rVV10 gives Ni4SiGe (P-6m2) (on the lattice of Pd4SiGe) a theoretical band gap of 0.00 eV.
HSE06@PBE gives Mo1 Si1 Sn1 (P3₂12) (-2% isotropic strain within the (0001) plane) a theoretical band gap of 0.62 eV.
In the lab, unstrained HfSiO4 (amorphous) shows a band gap of 6.0 eV. GW (G0W0@PBE) predicts that hafnium silicate (HfSiO₄) (F4̄3m) (-0.75% isotropic strain within the (001) plane) has a theoretical band gap of 6.93 eV.
Experimentally, unstrained ZnGeN2 (beta-NaFeO2-type orthorhombic, Pna21) has a band gap of 3.4 eV (powder, UV-vis diffuse reflectance). HSE06@PBE gives orthorhombic zinc germanium nitride (-1% isotropic strain within the (001) plane) a theoretical band gap of 3.05 eV.
When CsYCdSe3 (Cmcm) is measured, the optical gap is 2.54 eV (for light along the 11.1 Å axis, at an unstated temperature, by optical absorption, on a single crystal). HSE06@PBE gives CsYCdSe3 (Cmcm) a theoretical band gap of 2.95 eV.
GGA-PBE predicts that Hf2MoCN2 (P3m1) (-1% biaxial strain in the (0001) plane) has a theoretical band gap of 0.00 eV.
HSE06@PBE predicts that Ag1 As2 La1 Zn1 (P3m1) has a theoretical band gap of 0.67 eV.
DFT-LDA gives Pt1 S2 Te2 W1 (P3m1) a theoretical band gap of 0.00 eV.